## NdFeSi3 (space group I4mm)
GGA-PBEsol results
volume: 15.7 Å³/atom

## Nb3Ge5As (space group C2, #5)
GGA-PBEsol results
density of states within about 0.2 eV of the Fermi level: 0.352 states/eV per atom
shear modulus (Hill average): 114.1 GPa
Young's modulus (Hill average): 275.4 GPa
Poisson's ratio (Hill average): 0.206
longitudinal speed of sound in a polycrystal: 6.094 km/s
transverse speed of sound in a polycrystal: 3.706 km/s

## GeS2 (space group I-42d), at 6 GPa
BEEF-vdW results
theoretical band gap: 1.91 eV
measured: GeS2 (phase not stated) at ambient pressure: band gap 3.4 eV

## CoCu8 (space group I4/mmm, #139)
GGA-PBEsol results
volume: 11.2 Å³/atom

## Ga4P2AsSb (space group P-42m, #111)
GGA-PBEsol results
theoretical band gap: 0.23 eV

## LaInO3 (space group P21/m, #11)
r²SCAN results
bulk modulus: 91 GPa

## Nb2WTaC4 (space group Cm, #8)
r²SCAN results
electron-phonon coupling constant λ: 0.673
electrons' mean free path at 300 K: 2.263 nm

## Cd2Ge (space group Fm-3m, #225)
HISS results
remark: without LO-TO splitting
top optical phonon: 122 cm-1

## Ta3NbAs4Se4 (space group Pm, #6)
r²SCAN results
volume: 19.3 Å³/atom

## Ni2ZrGe2 (space group I4/mmm)
MACE-MPA-0 (machine-learned potential) results
shear modulus (Hill average): 57.47 GPa
Young's modulus (Hill average): 153.2 GPa
elastic constant C11: 200.2 GPa
elastic constant C12: 105.0 GPa
elastic constant C13: 138.3 GPa
elastic constant C33: 238.1 GPa

## SnHfSi2O8 (space group Cmmm, #65)
SCAN results
volume: 9.9 Å³/atom

## RbSrMg4 (space group F-43m, #216)
GGA-PBEsol results
remark: without LO-TO splitting
top optical phonon: 214 cm-1

## Ga4N3P (space group P3m1, #156)
MACE-MPA-0 (machine-learned potential) results
lowest optical phonon at the zone centre (negative if imaginary): 73.37 cm⁻¹

## B2 CoGa (space group Pm-3m, #221)
DFT-LDA results
volume: 11.1 Å³/atom
measured: volume 11.98 Å³/atom (diffraction)

## TaNb4Mo (space group Cmmm), +2% uniaxial strain along [100]
r²SCAN results
remark: without LO-TO splitting
top optical phonon: 228 cm-1

## SrRhZn (space group P-6m2, #187)
PET-OMat-S (machine-learned potential) results
volume: 23.8 Å³/atom